- K2ZnMnCl6 (R-3): r²SCAN+U average volume per atom 24.2 A^3/atom
- K2LaPaSe4 (P2/m): r²SCAN+rVV10 average volume per atom 30.6 A^3/atom
- Mg6CuCaO8 (P4/mmm, no. 123): DFT-r2SCAN average volume per atom 10.0 A^3/atom
- PuYSr2O6 (P21/c, no. 14): r²SCAN+U average volume per atom 15.2 A^3/atom
- Ga4Ir5V (P4/mmm, no. 123): DFT-r2SCAN average volume per atom 13.8 A^3/atom
- KLi2BiCl6 (R-3): r²SCAN+rVV10 average volume per atom 27.7 A^3/atom
- Ba3NdRu2O9 (P63/mmc): DFT-r2SCAN average volume per atom 15.2 A^3/atom; vs experimental value: volume = 14.96 Å³/atom (diffraction)
- Cu11Ga (Cmmm): DFT-r2SCAN average volume per atom 11.7 A^3/atom